Calculated properties

Sc3 Si1 Te2 in Immm by r2SCAN+rVV10 => rigidity modulus 46 GPa, Young's modulus of elasticity 114 GPa
tin telluride in Pnma by rev-vdW-DF2 => E_f -0.28 eV per atom; vs measured: SnTe (Fm-3m): formation enthalpy = -61.9 kJ/mol (298.15 K)
Hg1 Mg2 S4 Zn1 in I-42m by r2SCAN+rVV10 => lattice contribution to the thermal conductivity at room temperature, maximized over direction (Boltzmann equation, r2SCAN functional) 4.20 W/m-K
Bi2 O12 W3 in P2_1/c, start: r²SCAN by G0W0 from r2SCAN => minimum direct gap from r²SCAN-based G₀W₀ 5.02 eV, difference between the direct and fundamental band gaps (G0W0 from r2SCAN) 0.06 eV
O8 Si1 Zr3 in I-42m by r2SCAN+rVV10 => calculated band gap Eg 4.53 eV
S1 Se3 Zn4 in P-43m, temperature: 300, mass of: S, mass: 79.0 by Boltzmann equation in the hybrid HSE06, with S's mass set to 79 => κC/(κP + κC) at room temperature (phonon BTE, HSE06, mass substitution on one element) 2.00 %, relative contribution of four-phonon processes to the scattering of heat-carrying modes at room temperature, from the HSE06 Boltzmann transport equation with the atomic mass of one element modified 15.0 %, 50% heat accumulation mean free path Λ50 at room temperature from the Boltzmann transport equation (HSE06, mass substitution on one element) 107.6 nm, κL along a at room temperature (HSE06 BTE, one element's mass changed) 16.44 W/m-K, lattice thermal conductivity along the b axis at room temperature from the Boltzmann transport equation in HSE06 with the atomic mass of one element changed 16.44 W/m-K, c-axis κL at room temperature (HSE06, phonon BTE, one element's mass modified) 16.44 W/m-K
Cu1 In5 S4 Se4 in C2, temperature: 600, bands: hse06, carriers: electrons, doping: 19 by derived from AMSET without the carriers' screening of phonons (r2SCAN's bands fitted to HSE06's, with spin-orbit coupling), and from the phonons' Boltzmann equation (r2SCAN) => peak n-type ZT at 600 K with the lattice thermal conductivity scaled from 300 K 0.128
Ga1 S3 Sc4 in P6_3/mmc, spin-orbit: if heavy by anisotropic Eliashberg theory in r2SCAN => anisotropic Eliashberg Tc (r2SCAN, with any spin-orbit correction) 3.7 K
Sc2 Si1 Te4 in C2/m by HSE06 => calculated direct band gap 0.99 eV
double perovskite Ba2LuSbO6 by r2SCAN0 => optical permittivity ε_opt 3.67, lowest zone-center optical phonon frequency 80 cm^-1, highest zone-centre phonon wavenumber with the longitudinal-optical (LO) correction 799 cm^-1
As2 Mg1 Ni1 O7 in P2_1/c by r2SCAN+U => E_f -1.77 eV per atom
Al2 Fe3 Si4 in Cmcm by r2SCAN => rigidity modulus 125 GPa, Young's modulus of elasticity 308 GPa
SnS2O6F2 in P21/c by PBE0 => volume 16.5 Å³ per atom; vs measured: volume = 14.92 Å³/atom (diffraction)
lithium orthotitanate in Cmcm by r2SCAN+rVV10 => E_f -2.61 eV per atom
Al2 Ba1 O8 Ti2 in P-3 by MPB, on r2SCAN with the gap of HSE06 => short-wavelength limit of anomalous group-velocity dispersion in a waveguide 713 nm
RbTbTe2 in R-3m by Boltzmann equation in r2SCAN => proportion of κL due to wave-like phonon tunnelling at room temperature (Boltzmann equation, r2SCAN) 2.83 %, ratio of κL in the most conductive direction to that in the least conductive at room temperature (Boltzmann transport, r²SCAN) 1.65, minimum over directions of the lattice thermal conductivity κl at room temperature from r2SCAN Boltzmann transport 1.62 W/m-K, mean phonon Γ/ω at room temperature (r2SCAN BTE) 1.44 %, κl,avg at room temperature (r²SCAN) 2.3 W/m-K
O4 Th1 Ti1 in I4_1/a, temperature: 300 by Boltzmann equation in r2SCAN => r2SCAN BTE lattice thermal conductivity at room temperature, averaged over x, y and z 5.35 W/m-K, κ_lat along the lowest-conductivity axis (T = 300 K, r²SCAN) 5.31 W/m-K, ratio of κL in the most conductive direction to that in the least conductive at room temperature (Boltzmann transport, r²SCAN) 1.02, mean phonon Γ/ω at room temperature (r2SCAN BTE) 2.18 %, proportion of κL due to wave-like phonon tunnelling at room temperature (Boltzmann equation, r2SCAN) 7.24 %
antiperovskite Mn3SnN in Pm-3m by r2SCAN => calculated band gap Eg 0.00 eV
Ag2 Se1 Sn1 Te3 Zn1 in Cm by r2SCAN+rVV10 => ⟨σ_abs⟩/V over the 400–700 nm band for a small sphere in H₂O 6.8 μm² per μm³
Ir2 Mn1(20-1) slab in Cm by r2SCAN+rVV10 => surface energy σ 2.58 J/m2
F5 O1 Sn2 in C2/m by r2SCAN => bulk elastic modulus 57 GPa
Ba1 Mg2 S3 in Immm by r2SCAN+rVV10 => E_f -1.92 eV per atom
Ca3 Pd4 Sc1 in P4/mmm by r2SCAN => E_f -0.73 eV per atom
W3B2 in P4/mbm, (111) surface by r2SCAN => surface energy σ 3.04 J/m2
F12 K1 Pd4 in Im-3 by r2SCAN => volume 14.7 Å³ per atom
C1 Hf4 O1 in R-3m by r2SCAN+rVV10 => E_f -1.20 eV per atom
ferroelectric strontium bismuth tantalate by r2SCAN+rVV10 => mass density 8.84 g/cm^3, formation energy ΔEcp relative to the most competing phases -25 meV atom⁻¹, cohesive energy per atom 6.18 eV per atom; vs measured: density = 8.785 g/cm³ (orthorhombic layered perovskite, theoretical density from lattice constants)
hexagonal tantalum disilicide by r2SCAN => mass density 9.11 g/cm^3, formation energy ΔEcp relative to the most competing phases -104 meV atom⁻¹, cohesive energy per atom 6.22 eV per atom, DOS at EF 0.31 per eV per atom; vs measured: density = 9.1 g/cm³ (ceramic, 298 K)
C2 Re1 Y2 in Pnma by r2SCAN, at 300 K with vibrations => phonon-corrected volume V at room temperature from the r2SCAN meta-GGA 16.77 Å³ per atom
Ba3Zn2P4 in C2/m by r2SCAN+rVV10 => net magnetization 0.00 Bohr magnetons per atom
C1 In1 Nb1 V1 in P6_3mc by r2SCAN => rigidity modulus 106 GPa, Young's modulus of elasticity 260 GPa
Sb2Cl7F3 in C2 by r2SCAN+D4 => mass density 2.87 g/cm^3, formation energy ΔEcp relative to the most competing phases 5 meV atom⁻¹